At the DFT-LDA level, CoCuAl (space group I4mm) shows a mean Fermi velocity of 3.961 10⁵ m/s.
Experimentally, unstrained ScCuO2 (P63/mmc) has a volume of 12.78 Å³/atom (200 K, diffraction). At the PET-OMat-S (machine-learned potential) level, 2H-ScCuO2 (space group P63/mmc, #194) ((0001) biaxial strain, ε = -0.8%) shows a volume of 13 Å³ per atom.
Measurements on GeO2 (P42/mnm) find a C33 of 599.4 GPa (single crystal, ultrasonics), a C44 of 161.5 GPa (rutile structure, 298 K), a Poisson's ratio of 0.256 (rutile, 293 K, Hill average of single-crystal elastic constants, ultrasonic pulse), a longitudinal speed of sound of 8.56 km/s (rutile, 293 K, Hill average of single-crystal elastic constants, ultrasonic pulse), a transverse speed of sound of 4.85 km/s (rutile, polycrystal) and a Debye temperature of 870 K (tetragonal). According to r²SCAN, rutile germania has an elastic constant C33 of 586.1 GPa, an elastic constant C44 of 158.3 GPa, a Poisson's ratio (Hill average) of 0.253, a longitudinal speed of sound in a polycrystal of 8.500 km/s, a transverse speed of sound in a polycrystal of 4.886 km/s and an elastic Debye temperature of 768.1 K.
According to r²SCAN, ScAlBN3 (space group P3m1) has an energy of formation of -1.1 eV per atom.
At the PET-OMAD-S (machine-learned potential) level, orthorhombic PbSi2Ge3 (space group C222, #21) ((010) biaxial strain, ε = +3%) shows an energy relative to the unstrained cell of 10.70 meV/atom and a mean in-plane stress, positive in tension of 2.311 GPa.
At the GGA-PBEsol level, tetragonal Pb2ZrNbO6 (space group P4/mmm, #123) shows a density of 8.420 g/cm³, a mean distance to the nearest neighbour of 2.198 Å, a lattice constant a of 4.090 Å, a lattice constant c of 8.188 Å and a mean distance from the Nb site to its 6 nearest neighbours of 2.028 Å.
At the GGA-PBEsol level, trigonal Mg2Zn2SSe3 (space group P3m1, #156) ((0001) biaxial strain, ε = -0.5%) shows an energy relative to the unstrained cell of 0.439 meV/atom and a mean in-plane stress, positive in tension of -0.531 GPa.
At the PET-OMat-S (machine-learned potential) level, Ge3As4 (space group P-43m) shows a longitudinal speed of sound in a polycrystal of 3.945 km/s, a transverse speed of sound in a polycrystal of 2.354 km/s and an elastic Debye temperature of 268.2 K.
At the GGA-PBEsol level, cubic LiSc2Pt (space group Fm-3m, #225) shows a volume of 17 Å³ per atom.
At the GGA-PBE level, ScBiO2Te (space group I4mm) shows a lowest optical phonon at the zone centre (negative if imaginary) of 35.23 cm⁻¹.
At the GGA-PBE level, CsPbSnI5 (space group Fmmm) shows a volume of 44 Å³ per atom.
According to MACE-MPA-0+D3(BJ) (machine-learned potential), CsNbO3 (space group Amm2) has a lowest optical phonon at the zone centre (negative if imaginary) of 75.61 cm⁻¹.
At the GGA-PBEsol level, tetragonal SrPdZnGe2 (space group I-4m2, #119) shows an energy of formation of -0.6 eV per atom.
At the DFT-LDA level, Ag3As (space group Pmm2) (remark: doubtful) shows a mean Fermi velocity of 7.729 10⁵ m/s.
At the EAM (force field) level, W2Mo3 (space group C2/m) (+1.5% uniaxial strain along [100], other dimensions held) shows an energy relative to the unstrained cell of 5.300 meV/atom and a uniaxial stress, positive in tension of 7.054 GPa.
At the PET-MAD-S 1.6+D3(BJ) (machine-learned potential) level, trigonal CsAu3PCl (space group P3m1, #156) (remark: doubtful: it relaxed to a cell whose proportions differ from the given one's by over 8%) shows a lowest optical phonon at the zone centre (negative if imaginary) of 32.41 cm⁻¹.
At the GGA-PBEsol level, tetragonal Zr2Al (space group I4/mcm, #140) ((001) in-plane biaxial strain of +1.6%, no out-of-plane cell relaxation) shows a density of states within about 0.2 eV of the Fermi level of 1.134 states/eV per atom, an energy relative to the unstrained cell of 7.189 meV/atom and a mean in-plane stress, positive in tension of 3.405 GPa.
According to PET-OMat-S (machine-learned potential), tetragonal Fe5PtNi4 (space group P4/mmm, #123) has a volume of 12 Å³ per atom.
At the SevenNet-l3i5 (machine-learned potential) level, rhombohedral Hf2Ta3C5 (space group R-3m, #166) ((0001) biaxial strain, ε = -1%) shows a volume of 12 Å³ per atom.
Measurements on MgRh6P4 (P-6m2) find a volume of 13.69 Å³/atom (diffraction). According to GGA-PBEsol, hexagonal MgRh6P4 (space group P-6m2, #187) has a volume of 14 Å³ per atom.
According to EAM (force field), tetragonal W2CuAl5 (space group P4/mmm, #123) ((110) in-plane biaxial strain of +1.6%, no out-of-plane cell relaxation) has an energy relative to the unstrained cell of 6.609 meV/atom and a mean in-plane stress, positive in tension of 3.833 GPa.
When Cu3Sn (ε) is measured, the formation enthalpy is -0.0777 eV/atom. According to MACE-MPA-0 (machine-learned potential), hexagonal Cu3Sn (space group P63/mmc, #194) has an energy of formation of 0.0 eV per atom.
According to rigid-ion Morse (force field), tetragonal Sr2ZrSnO6 (space group I4/m, #87) ((001) biaxial strain, ε = +0.75%) has an energy relative to the unstrained cell of 1.407 meV/atom and a mean in-plane stress, positive in tension of 2.164 GPa.
At the SevenNet-l3i5+D3(BJ) (machine-learned potential) level, orthorhombic HfGeSi2O8 (space group Imm2, #44) shows a volume of 9 Å³ per atom.
At the GGA-PBEsol level, tetragonal PdIn2Sn2 (space group I4mm, #107) shows a lowest optical phonon at the zone centre (negative if imaginary) of 18.85 cm⁻¹.
According to GGA-PBE, orthorhombic PdNiBi2 (space group Amm2, #38) has a lattice constant a of 4.205 Å, a lattice constant b of 3.800 Å and a lattice constant c of 10.35 Å.
In experiments on Ir (Fm-3m), the volume is 14.15 Å³/atom (diffraction). According to GGA-PBEsol, face-centered cubic iridium has a volume of 14 Å³ per atom.
At the GGA-PBEsol level, monoclinic PdNi3Ge2Si2 (space group Pm, #6) (remark: doubtful) shows a density of states within about 0.2 eV of the Fermi level of 0.302 states/eV per atom.
According to GGA-PBE, tetragonal V3PdCu3Mg (space group P4mm, #99) (lattice parameters set to V3PdCu3Zn values) has a density of states within about 0.2 eV of the Fermi level of 0.580 states/eV per atom.
According to vdW-DF, TaMoP2Cl2 (space group P-6m2) (at 4 GPa) has a theoretical band gap of 0.0 eV.
According to r²SCAN, tetragonal Ru2Al3 (space group I4/mmm, #139) has a density of states within about 0.2 eV of the Fermi level of 0.240 states/eV per atom.
According to GGA-PBEsol, rhombohedral HfNb3WC5 (space group R3m, #160) ((0001) biaxial strain, ε = +0.5%) has a density of states within about 0.2 eV of the Fermi level of 0.306 states/eV per atom, an energy relative to the unstrained cell of 1.033 meV/atom and a mean in-plane stress, positive in tension of 3.017 GPa.